Simulation summary

ScGaN2 in R-3m
functional: DFT (PBEsol)
elastic constant C33: 428.9 GPa
elastic constant C44: 84.75 GPa
Poisson's ratio (Hill average): 0.292
longitudinal speed of sound in a polycrystal: 7.905 km/s
transverse speed of sound in a polycrystal: 4.284 km/s
elastic Debye temperature: 654.9 K

B2PSb in R3m, +3% biaxial strain parallel to (0001)
functional: DFT (PBEsol)
elastic constant C33: 290.4 GPa
elastic constant C44: 96.37 GPa
energy relative to the unstrained cell: 24.66 meV/atom
mean in-plane stress, positive in tension: 8.508 GPa
Poisson's ratio (Hill average): 0.135
longitudinal speed of sound in a polycrystal: 7.097 km/s

brucite-type ZnH2O2
functional: PBE+D3(BJ)
elastic constant C33: 71.50 GPa
elastic constant C44: 26.58 GPa
Poisson's ratio (Hill average): 0.266

RhAl3 in P-6m2
functional: DFT (PBEsol)
elastic constant C33: 237.9 GPa
elastic constant C44: 15.31 GPa
Poisson's ratio (Hill average): 0.364
longitudinal speed of sound in a polycrystal: 5.558 km/s
transverse speed of sound in a polycrystal: 2.569 km/s
elastic Debye temperature: 348.3 K

rhombohedral tetraaluminium tricarbide, +0.5% biaxial strain parallel to (0001)
functional: DFT (PBEsol)
elastic constant C33: 366.1 GPa
elastic constant C44: 105.2 GPa
energy relative to the unstrained cell: 0.694 meV/atom
mean in-plane stress, positive in tension: 2.124 GPa
Poisson's ratio (Hill average): 0.215
longitudinal speed of sound in a polycrystal: 10.25 km/s

hexagonal cadmium(II) sulfide
functional: DFT (PBE)
elastic constant C33: 85.67 GPa
elastic constant C44: 14.96 GPa
Poisson's ratio (Hill average): 0.355
longitudinal speed of sound in a polycrystal: 4.074 km/s
transverse speed of sound in a polycrystal: 1.931 km/s
elastic Debye temperature: 218.3 K
experiment: C33 = 91.83 GPa (hexagonal, single crystal, 298 K), C44 = 15 GPa (greenockite, 298 K), Poisson's ratio = 0.38 (hexagonal, polycrystal, 293 K), longitudinal speed of sound = 4.25 km/s (single crystal, low temperature, resonant Brillouin scattering), transverse speed of sound = 1.8 km/s (300 K), Debye temperature = 215 K (from elastic constants, low-temperature limit, T = 0)

TiTaMoAl in P4mm
functional: DFT (PBEsol)
elastic constant C33: 235.1 GPa
elastic constant C44: 85.24 GPa
Drude plasma energy (mean over directions): 3.154 eV
Drude plasma energy (in the basal plane): 3.107 eV
Drude plasma energy (along c): 3.245 eV
resistivity times mean free path, ρλ (mean over directions): 20.76 10⁻¹⁶ Ω m²

NaInO2 in R-3m, -0.75% uniaxial strain along [0001]
functional: DFT (PBEsol)
elastic constant C33: 148.2 GPa
elastic constant C44: 46.61 GPa
energy relative to the unstrained cell: 0.373 meV/atom
uniaxial stress, positive in tension: -1.002 GPa
Poisson's ratio (Hill average): 0.254
longitudinal speed of sound in a polycrystal: 5.647 km/s

Ti2HfCN2 in I4/mmm
functional: DFT (PBEsol)
elastic constant C33: 647.5 GPa
elastic constant C44: 178.1 GPa
Poisson's ratio (Hill average): 0.211
longitudinal speed of sound in a polycrystal: 8.016 km/s
transverse speed of sound in a polycrystal: 4.850 km/s
elastic Debye temperature: 732.2 K

HfTaC2 in P4/nmm
functional: DFT (r2SCAN)
elastic constant C33: 646.6 GPa
elastic constant C44: 205.2 GPa
Poisson's ratio (Hill average): 0.193
longitudinal speed of sound in a polycrystal: 6.587 km/s
transverse speed of sound in a polycrystal: 4.063 km/s
elastic Debye temperature: 587.2 K

Ta3Ru2Ga in P4/mmm
functional: DFT (PBEsol)
elastic constant C33: 271.9 GPa
elastic constant C44: 70.56 GPa
Drude plasma energy (mean over directions): 4.213 eV
Drude plasma energy (in the basal plane): 4.759 eV
Drude plasma energy (along c): 2.818 eV
resistivity times mean free path, ρλ (mean over directions): 12.06 10⁻¹⁶ Ω m²

rhombohedral germanium(II) telluride, -0.75% biaxial strain parallel to (0001)
functional: DFT (PBEsol)
elastic constant C33: 56.84 GPa
elastic constant C44: 45.32 GPa
energy relative to the unstrained cell: 0.969 meV/atom
mean in-plane stress, positive in tension: -0.779 GPa
Poisson's ratio (Hill average): 0.195
longitudinal speed of sound in a polycrystal: 3.790 km/s
experiment: unstrained GeTe (R3m): Poisson's ratio = 0.27 (resonant ultrasound spectroscopy at room temperature), longitudinal speed of sound = 3.3 km/s (polycrystal, resonant ultrasound spectroscopy)

AlB2-type yttrium diboride
functional: DFT (r2SCAN)
elastic constant C33: 354.7 GPa
elastic constant C44: 168.0 GPa
Drude plasma energy (mean over directions): 5.211 eV
Drude plasma energy (in the basal plane): 5.403 eV
Drude plasma energy (along c): 4.803 eV
resistivity times mean free path, ρλ (mean over directions): 12.24 10⁻¹⁶ Ω m²

CuScO2 (copper scandium oxide) in R-3m, in the CuGaO2 lattice
functional: DFT (LDA)
elastic constant C33: 610.7 GPa
elastic constant C44: 1.14 GPa
Poisson's ratio (Hill average): 0.433

cristobalite-like boron orthophosphate, +1% biaxial strain parallel to (001)
functional: DFT (PBEsol)
elastic constant C33: 152.0 GPa
elastic constant C44: 59.51 GPa
energy relative to the unstrained cell: 0.435 meV/atom
mean in-plane stress, positive in tension: 0.822 GPa
Poisson's ratio (Hill average): 0.104
longitudinal speed of sound in a polycrystal: 7.012 km/s

Ta2MoN3 in P-6m2
functional: DFT (PBEsol)
elastic constant C33: 760.0 GPa
elastic constant C44: 170.8 GPa
Drude plasma energy (mean over directions): 4.005 eV
Drude plasma energy (in the basal plane): 4.351 eV
Drude plasma energy (along c): 3.201 eV
resistivity times mean free path, ρλ (mean over directions): 12.15 10⁻¹⁶ Ω m²

LiBeAs in P4/nmm
functional: DFT (PBEsol)
elastic constant C33: 98.64 GPa
elastic constant C44: 35.88 GPa
Poisson's ratio (Hill average): 0.232
longitudinal speed of sound in a polycrystal: 5.455 km/s
transverse speed of sound in a polycrystal: 3.221 km/s
elastic Debye temperature: 439.1 K

YAlN2 in P3m1, +3% biaxial strain parallel to (0001)
functional: DFT (PBEsol)
elastic constant C33: 157.6 GPa
elastic constant C44: 55.34 GPa
energy relative to the unstrained cell: 11.58 meV/atom
mean in-plane stress, positive in tension: 4.297 GPa
Poisson's ratio (Hill average): 0.346
longitudinal speed of sound in a polycrystal: 6.648 km/s

Hf2ZrTiN4 in P4mm
functional: DFT (PBEsol)
elastic constant C33: 597.4 GPa
elastic constant C44: 129.5 GPa
Poisson's ratio (Hill average): 0.247
longitudinal speed of sound in a polycrystal: 6.952 km/s
transverse speed of sound in a polycrystal: 4.027 km/s
elastic Debye temperature: 597.0 K

InGa2AlP4 in P-42m
functional: DFT (PBEsol)
elastic constant C33: 123.4 GPa
elastic constant C44: 56.97 GPa
Poisson's ratio (Hill average): 0.266
Vickers hardness (empirical estimate): 6.676 GPa
longitudinal speed of sound in a polycrystal: 5.944 km/s
transverse speed of sound in a polycrystal: 3.356 km/s

In2GaN3 in P-3m1, +1% biaxial strain in the (0001) plane
functional: DFT (PBEsol)
elastic constant C33: 370.1 GPa
elastic constant C44: 100.0 GPa
energy relative to the unstrained cell: 2.674 meV/atom
mean in-plane stress, positive in tension: 4.141 GPa
Poisson's ratio (Hill average): 0.300
longitudinal speed of sound in a polycrystal: 5.974 km/s

TaNb2CN2 in P-6m2
functional: DFT (PBEsol)
elastic constant C33: 823.0 GPa
elastic constant C44: 179.2 GPa
Drude plasma energy (mean over directions): 3.995 eV
Drude plasma energy (in the basal plane): 4.708 eV
resistivity times mean free path, ρλ (mean over directions): 13.48 10⁻¹⁶ Ω m²
resistivity times mean free path, ρλ (in the basal plane): 10.08 10⁻¹⁶ Ω m²

D022 tantalum trialuminide in I4/mmm
functional: DFT (PBEsol)
elastic constant C33: 291.0 GPa
elastic constant C44: 109.8 GPa
highest zone-centre vibration of the computed cell: 397.7 cm⁻¹
Poisson's ratio (Hill average): 0.188
longitudinal speed of sound in a polycrystal: 6.399 km/s
transverse speed of sound in a polycrystal: 3.965 km/s

ScAl2N3 in I-4m2
functional: DFT (PBEsol)
elastic constant C33: 244.4 GPa
elastic constant C44: 78.92 GPa
Poisson's ratio (Hill average): 0.328
longitudinal speed of sound in a polycrystal: 9.020 km/s
transverse speed of sound in a polycrystal: 4.563 km/s
elastic Debye temperature: 671.5 K

RbLiO in P4/nmm
functional: DFT (LDA)
elastic constant C33: 21.95 GPa
elastic constant C44: 17.57 GPa
Poisson's ratio (Hill average): 0.187
longitudinal speed of sound in a polycrystal: 3.714 km/s
transverse speed of sound in a polycrystal: 2.304 km/s
elastic Debye temperature: 312.3 K

Ta2NbC3 in I4/mmm
functional: DFT (PBEsol)
elastic constant C33: 771.7 GPa
elastic constant C44: 186.2 GPa
Drude plasma energy (mean over directions): 6.992 eV
Drude plasma energy (in the basal plane): 7.976 eV
Drude plasma energy (along c): 4.407 eV
resistivity times mean free path, ρλ (mean over directions): 8.819 10⁻¹⁶ Ω m²

Sc3AlN4 in I4/mmm
functional: DFT (PBEsol)
elastic constant C33: 431.1 GPa
elastic constant C44: 179.8 GPa
Poisson's ratio (Hill average): 0.199
longitudinal speed of sound in a polycrystal: 10.13 km/s
transverse speed of sound in a polycrystal: 6.215 km/s
elastic Debye temperature: 930.3 K

wurtzite magnesium monosulfide in P6_3mc
functional: DFT (PBEsol)
elastic constant C33: 77.18 GPa
elastic constant C44: 17.67 GPa
Poisson's ratio (Hill average): 0.361
longitudinal speed of sound in a polycrystal: 6.256 km/s
transverse speed of sound in a polycrystal: 2.921 km/s
elastic Debye temperature: 346.8 K

ScPt in R-3m
functional: DFT (PBEsol)
elastic constant C33: 231.8 GPa
elastic constant C44: 38.39 GPa
highest zone-centre vibration of the computed cell: 232.4 cm⁻¹
Poisson's ratio (Hill average): 0.367
longitudinal speed of sound in a polycrystal: 4.284 km/s
transverse speed of sound in a polycrystal: 1.962 km/s

Hf2NbCN2 in P3m1
functional: DFT (r2SCAN)
elastic constant C33: 469.1 GPa
elastic constant C44: 205.7 GPa
Drude plasma energy (mean over directions): 6.574 eV
Drude plasma energy (in the basal plane): 7.134 eV
Drude plasma energy (along c): 5.277 eV
resistivity times mean free path, ρλ (mean over directions): 9.395 10⁻¹⁶ Ω m²

AlB3N4 in P-4m2
functional: DFT (PBEsol)
elastic constant C33: 653.8 GPa
elastic constant C44: 262.8 GPa
Poisson's ratio (Hill average): 0.191
Vickers hardness (empirical estimate): 37.72 GPa
longitudinal speed of sound in a polycrystal: 13.73 km/s
transverse speed of sound in a polycrystal: 8.485 km/s

WSiAs in P4/nmm
functional: DFT (PBEsol)
elastic constant C33: 313.0 GPa
elastic constant C44: 99.38 GPa
Drude plasma energy (mean over directions): 4.429 eV
Drude plasma energy (in the basal plane): 4.612 eV
Drude plasma energy (along c): 4.036 eV
resistivity times mean free path, ρλ (mean over directions): 12.02 10⁻¹⁶ Ω m²